DFT results

Compound & Space group & Case & experimental value & Theory & Remark & Result \\
\hline
Ra2LaSbO6 & R-3 & on the lattice of Ra2LaBiO6 & - & r2SCAN & doubtful; without LO-TO splitting & maximum zone-center phonon frequency (no LO-TO splitting) 665 cm^-1 \\
Cr1 Mn3 Mo2 & R-3m, no. 166 & -0.5% biaxial strain in the (0001) plane & - & r2SCAN & without LO-TO splitting & maximum zone-center phonon frequency (no LO-TO splitting) 335 cm^-1 \\
In2 La1 Pd1 & Fm-3m, no. 225 & - & In2 La1 Pd1 (Cmcm): volume = 23.24 Å³/atom (diffraction) & LDA & - & V/N 22 Å³/atom \\
Ag1 Cr2 O8 Sc1 & I-4m2, no. 119 & - & - & PET-OMat-S (machine-learned potential) & - & elastic tensor component C$_{44}$ 21.88 GPa; ν (Hill average) 0.372; longitudinal sound velocity v$_l$ (polycrystalline) 5.646 km s⁻¹; S-wave velocity of the polycrystalline material 2.552 km s⁻¹; Debye temperature from elastic constants 366.4 K \\
Ag2 Rh1 Ti1 & I4/mmm, no. 139 & at 3 GPa & - & PBEsol & - & lowest zone-center optical phonon frequency (negative if imaginary) 92.72 cm^-1 \\
Co2FeAl & Fm-3m & +1.5% uniaxial strain along [111], other dimensions held & CoFe0.5Al0.5 (Pm-3m): ordered moment = 2.68 μB (film, 10 nm, for Fe, 300 K, XMCD sum rules) & LDA & - & density of states within about 0.2 eV of the Fermi energy 0.372 states/eV per atom; mean carrier speed at the Fermi energy 4.824 10⁵ m/s; spin polarization near the Fermi level 24.42 %; largest on-site spin moment 2.648 Bohr magnetons \\
enargite-type copper thiophosphate & - & -1.6% biaxial strain in the (001) plane & - & r2SCAN & - & E(ε) − E(0) 4.828 meV per atom; mean in-plane stress (negative in compression) -2.866 GPa \\
gallium nitride & - & +3% biaxial strain in the (10-10) plane & unstrained GaN (wurtzite, P63mc): band gap = 3.5 eV (300 K) & HSE06 & - & calculated smallest valence-to-conduction band gap at the same k-point 2.700 eV; E(ε) − E(0) 25.21 meV per atom; mean in-plane stress (negative in compression) 11.38 GPa \\